| formula | space group | case | method | remark | highest zone-center phonon frequency [cm⁻¹] | expt. |
|---|---|---|---|---|---|---|
| Hg3PtSn8 | Pm-3m, cubic | lattice fixed to that of Zn3PtSn8 | r2SCAN meta-GGA | without LO-TO splitting | 159 | - |
| LiLu2RuO6 | P2_1/c, monoclinic | uniaxially strained by -0.8% along [010] | DFT (PBEsol) | without LO-TO splitting | 675 | - |
| LaRhP | I41md | - | MACE-MPA-0 (machine-learned potential) | without LO-TO splitting | 258 | - |
| ordered Mg0.5Zn0.5S | P3m1, trigonal | - | DFT (PBEsol) | without LO-TO splitting | 364 | - |
| GePb8C | R3m, rhombohedral | - | DFT (PBEsol) | without LO-TO splitting | 430 | - |
| Na2ScO6Br | R-3, rhombohedral | - | SOGGA | without LO-TO splitting | 743 | - |
| Cd4Hg2S3TeSe2 | Cm | - | DFT (PBEsol) | without LO-TO splitting | 280 | - |
| MoAs | P6_3/mmc, hexagonal | - | r2SCAN meta-GGA | without LO-TO splitting | 309 | - |
| VCr2 | I4/mmm, tetragonal | - | r2SCAN meta-GGA | without LO-TO splitting | 367 | - |
| InCrO2 | R-3m | - | DFT (PBEsol) | without LO-TO splitting | 507 | - |
| Tl2Pb2S3 | C2/m, monoclinic | biaxially strained by +2% in the (001) plane, cell otherwise fixed | rVV10 | without LO-TO splitting | 231 | - |
| AlAs | P4_2/mnm, tetragonal | uniaxially strained by -2.4% along [110] | DFT (PBEsol) | without LO-TO splitting | 377 | unstrained AlAs (zinc blende, F-43m): highest zone-centre phonon 363 cm⁻¹ (Raman) |
| Ca2Zn2Sb2O | P6_3/mmc, hexagonal | - | r2SCAN meta-GGA | without LO-TO splitting | 595 | - |
| Rh2In2Sn | P-3m1 | -1.5% biaxial strain in the (0001) plane | DFT (PBEsol) | without LO-TO splitting | 215 | - |
| Ba4Ta2O9 | P63/m | - | r2SCAN meta-GGA | without LO-TO splitting | 804 | - |
| ordered Ba2.5Sr0.5OSe2 | C2/m, monoclinic | - | DFT (PBEsol) | without LO-TO splitting | 284 | - |
| Ba2Co2OSe2F2 | I4/mmm | - | DFT (PBEsol) | without LO-TO splitting | 331 | - |
| LiHgSBr | P3m1, trigonal | - | DFT (PBEsol) | without LO-TO splitting | 331 | - |
| SrCa5Sb3At3 | Cm, monoclinic | P = 6 GPa | DFT (PBEsol) | without LO-TO splitting | 229 | - |
| Hf6CNO | P312, trigonal | uniaxially strained by -1.5% along [1-100] | PET-OMAD-S (machine-learned potential) | without LO-TO splitting | 607 | - |
| BaMg2PAs | P3m1, trigonal | - | r2SCAN meta-GGA | without LO-TO splitting | 304 | - |
| Pb2Hg2Zn3Te7 | R3m, rhombohedral | - | DFT (PBEsol) | without LO-TO splitting | 172 | - |
| Y3AgZn2 | P-3m1 | - | DFT (PBEsol) | without LO-TO splitting | 154 | - |
| Hf3TaCN3 | Pm-3m, cubic | - | r2SCAN meta-GGA | without LO-TO splitting | 599 | - |